Computed values

[DFT (r2SCAN)] AgCa3Si3 (Imm2, #44): atomic volume = 24 Å^3/atom
[DFT (r2SCAN)] BaRh2Se4 (P21/m): atomic volume = 25 Å^3/atom
[DFT (r2SCAN)] Cu3Nd3Sb4 (I-43d, #220): atomic volume = 23 Å^3/atom
[DFT (r2SCAN)] AuReTa2 (P4/nmm, #129): atomic volume = 17 Å^3/atom
[DFT (r2SCAN)] Sn3Ca2GeP4 (R-3m, #166): atomic volume = 24 Å^3/atom
[DFT (r2SCAN)] Mn2As2O7 (manganese pyroarsenate) (P2_1/c, #14): atomic volume = 12 Å^3/atom; vs measured: Mn2As2O7 (C2/m): volume 12.57 Å³/atom (295 K, diffraction)
[HSEsol] SnMg23Te18S6 (Amm2, #38): atomic volume = 30 Å^3/atom
[DFT (r2SCAN)] LaSbI6 (P1, #1): atomic volume = 43 Å^3/atom